First-principles data

[HSE06] inverse spinel nickel aluminum oxide in Imma, #74: calculated widest gap near the Fermi level = 4.933 eV, calculated gap between filled and empty levels = 4.933 eV, largest spin moment on one atom = 1.687 μB [experiment: NiAl2O4 (spinel, Fd-3m): optical gap = 3.34 eV (ceramic, 298 K, UV-Vis absorption)]
[LAK] rock-salt KBr in Fm-3m: calculated widest gap near the Fermi level = 5.059 eV, calculated gap between filled and empty levels = 5.059 eV [experiment: band gap = 7.4 eV]
[SOGGA] CdIn2GeO6 in R3, neutral In vacancy (site 1 of 2), 40-atom cell: calculated widest gap near the Fermi level = 0.542 eV, calculated gap between filled and empty levels = 0.123 eV
[HSE06] Al2BP3 in Cm, #8, v_Al^{0} (site 2 of 4), 72-atom host supercell: calculated widest gap near the Fermi level = 0.846 eV, calculated gap between filled and empty levels = 0.000 eV
[HSE06] Ga2Te5 (digallium pentatelluride) in I4/m, #87, Ta_Ga, 1 out of 8: calculated widest gap near the Fermi level = 0.534 eV, calculated gap between filled and empty levels = 0.534 eV, net spin moment of the cell = 2 μB, largest spin moment on one atom = 1.233 μB [experiment: Ga2Te5 (I4/m): smallest direct gap = 1.36 eV (film, optical absorption corrected for scattering)]
[TASK] GaAlSb2 in P-4m2: calculated widest gap near the Fermi level = 1.429 eV, calculated gap between filled and empty levels = 1.429 eV
[PBEsol] Mg2N4SiSn in P21, #4, v_Mg^{0} (site 2 of 2), 32-atom host supercell: calculated widest gap near the Fermi level = 1.706 eV, calculated gap between filled and empty levels = 0.000 eV
[HSE06] Na2ScCrO4 in P2/m, Sn substituting for Cr, 1 in 4: calculated widest gap near the Fermi level = 2.783 eV, calculated gap between filled and empty levels = 0.854 eV, net spin moment of the cell = 8 μB, largest spin moment on one atom = 2.882 μB
[N12-SX] CrCu2S4, Cu_S^{0} in a sheet, 28-atom host supercell (remark: doubtful): calculated widest gap near the Fermi level = 1.019 eV, calculated gap between filled and empty levels = 1.019 eV
[HSE06] Ni2GeO4 in Fd-3m, Ta substituting for Ge, 1 in 4 (remark: doubtful: the moment doesn't fit the electron count, so bands are partly filled on this k-mesh): calculated widest gap near the Fermi level = 3.620 eV, calculated gap between filled and empty levels = 0.000 eV, net spin moment of the cell = 15.25 μB, largest spin moment on one atom = 1.708 μB
[HISS] CdZn5S5Se in Cm, neutral Se-on-S antisite (site 3 of 5), 36-atom cell: calculated widest gap near the Fermi level = 2.974 eV, calculated gap between filled and empty levels = 2.974 eV
[HSE06] F2HgTl2 in I4/mmm, #139, Hg_Tl^{0}, 25-atom host supercell: calculated widest gap near the Fermi level = 0.798 eV, calculated gap between filled and empty levels = 0.000 eV
[HSE06] VNb4O12 in P1, Hf substituting for Nb (site 2 of 4), 1 in 8: calculated widest gap near the Fermi level = 2.753 eV, calculated gap between filled and empty levels = 2.753 eV, net spin moment of the cell = 1 μB, largest spin moment on one atom = 0.806 μB
[r²SCAN] 2H-tungsten diselenide, Pt_W, 1 out of 8: calculated widest gap near the Fermi level = 0.360 eV, calculated gap between filled and empty levels = 0.360 eV [experiment: undoped WSe2 (2H, P63/mmc): band gap = 1.2 eV]
[r²SCAN] Rb2Se5Si2 in C2/c, #15, v_Se^{0} (site 6 of 6), 36-atom host supercell: calculated widest gap near the Fermi level = 2.837 eV, calculated gap between filled and empty levels = 2.837 eV
[HSE06] CuS7SiY3 in P63, #173, Sb_S (site 2 of 3), 1 out of 14: calculated widest gap near the Fermi level = 1.192 eV, calculated gap between filled and empty levels = 0.627 eV, net spin moment of the cell = 1 μB, largest spin moment on one atom = 0.239 μB
[LDA] CdMgTe4Zn2 in I-4, #82: calculated widest gap near the Fermi level = 1.165 eV, calculated gap between filled and empty levels = 1.165 eV
[HSE06] Ag3Cu3P2S8 in P1, #1, Co_Cu (site 2 of 3), 1 out of 6: calculated widest gap near the Fermi level = 1.857 eV, calculated gap between filled and empty levels = 1.857 eV, net spin moment of the cell = 2 μB, largest spin moment on one atom = 1.897 μB [experiment: undoped Ag1.5Cu1.5PS4 (alloy, Pmn21): band gap = 2.37 eV (diffuse reflectance)]
[HSE06] Al4N8Sc3Y in Cm, #8: calculated widest gap near the Fermi level = 2.008 eV, calculated gap between filled and empty levels = 2.008 eV
[HSE06@PBE] NaAuO2 (sodium aurate) in P21/m, #11: calculated widest gap near the Fermi level = 2.911 eV, calculated gap between filled and empty levels = 2.911 eV
[TM] Sr2H3B5O11 in C2, N substituting for O (site 6 of 6), 1 in 22: calculated widest gap near the Fermi level = 3.300 eV, calculated gap between filled and empty levels = 1.446 eV
[TASK] Ga2In3N5 in Imm2, #44, v_In^{0} (site 2 of 2), 30-atom host supercell: calculated widest gap near the Fermi level = 0.635 eV, calculated gap between filled and empty levels = 0.635 eV
[PBEsol] MgSiO3 (magnesium metasilicate) in Imm2, #44, Mg_Si^{0} (site 1 of 2), 30-atom host supercell (remark: doubtful: the moment doesn't fit the electron count, so bands are partly filled on this k-mesh): calculated widest gap near the Fermi level = 4.626 eV, calculated gap between filled and empty levels = 0.000 eV [experiment: undoped MgSiO3 (enstatite, Pbca): band gap = 8.8 eV (300 K, normal-incidence specular reflectance)]
[HSE06] stannite-type CdCu2SiTe4, Se_Cu, 1 out of 8 (remark: doubtful): calculated widest gap near the Fermi level = 0.546 eV